Calculated properties

Formula  Symmetry  System  observed  Theory  Remark  Computed smallest direct gap [eV]
ordered Ge$_{0.2}$Si$_{0.8}$C  Cm  pressure: 8 GPa  -  HSE06@PBE  -  2.922
ordered In$_{0.5}$GaAl$_{0.5}$O$_{3}$  Cm  ε$_{biax}$ = +1.5% in the (010) plane  -  PBEsol  -  1.800
ordered Ga$_{0.75}$Al$_{0.25}$N  Cm  -  Ga0.75Al0.25N (alloy, P63mc): band gap 3.95 eV (film, 106 nm, 300 K, spectroscopic ellipsometry)  LDA  -  2.609
F$_{6}$HfLi$_{2}$  P$\bar{3}$1m  -  -  r2SCAN  -  7.949
GeO$_{4}$Ti  P312  -  -  PBE0  -  6.571
ordered AlTa$_{0.5}$Nb$_{0.5}$N$_{2}$O  P1  ε$_{biax}$ = -1% in the (001) plane  -  PBE  -  2.958
rutile (O$_{2}$Ti)  -  ε$_{biax}$ = +1.5% in the (100) plane  unstrained O2Ti (rutile, P42/mnm): smallest direct gap 3.2 eV  GW (G0W0@PBE)  -  3.158
AlAs$_{2}$O$_{6}$Sc  R3  pressure: 7.5 GPa  -  PBE  -  4.135
SiWO5  Pm  -  -  HSE06@PBE  -  4.335
M'-type O$_{4}$TaY  -  ε$_{biax}$ = +1.2% in the (010) plane  unstrained O4TaY (C2/c): optical gap 5.0 eV (single crystal, absorption edge from Tauc plots of polarized transmittance)  LDA  -  4.261
GeSb2S4  -  sheet  -  r2SCAN  -  0.509
ordered Sn$_{0.25}$Si$_{0.75}$  P$\bar{4}$m2  (110)-plane biaxial strain: +2%, cell clamped out of plane  -  PBEsol  doubtful: the gap is so narrow that the bands may be crossed or inverted  0.380